monoclinic ordered ZrSe₀.₅S₂.₅ (Pm, No. 6) by r2SCAN+rVV10 -> atomic volume 21.6 Å3/atom
tetragonal MnSi₂ (manganese disilicide) (P4/mmm, No. 123) by r2SCAN meta-GGA -> atomic volume 12.8 Å3/atom
hexagonal Pb1 Se2 Ta1 (P6̄m2, No. 187) by r2SCAN meta-GGA -> D_calc 9.68 g/cm^3, energy above the lowest-energy combination of other phases 73 meV atom⁻¹, atomisation energy per atom 4.65 eV atom⁻¹, total DOS at the Fermi energy 0.38 per eV per atom
orthorhombic Er3 Ga1 S6 (Cmc2₁, No. 36) by HSE06 hybrid DFT (remark: 4f levels left out) -> calculated band gap 3.09 eV [experiment: band gap 3.08 eV (powder, optical absorption edge)]
tetragonal Sc1 Sn1 Th1 (I4/mmm, No. 139) by DFT (PBEsol) -> atomic volume 26.9 Å3/atom
orthorhombic Co1 Sc1 Sn1 (Pnma, No. 62), (101) surface by r2SCAN meta-GGA -> vacuum work function 3.76 eV
monoclinic Ag1 Ga1 S1 Se1 (Cc, No. 9) by r2SCAN meta-GGA -> D_calc 5.19 g/cm^3, energy above the lowest-energy combination of other phases 3 meV atom⁻¹, atomisation energy per atom 3.38 eV atom⁻¹
orthorhombic Al2 N3 Y1 (Cmc2₁, No. 36) by HSE06 hybrid DFT -> largest principal value of the lattice thermal conductivity tensor at 300 K (HSE06) 21.97 W/(m K)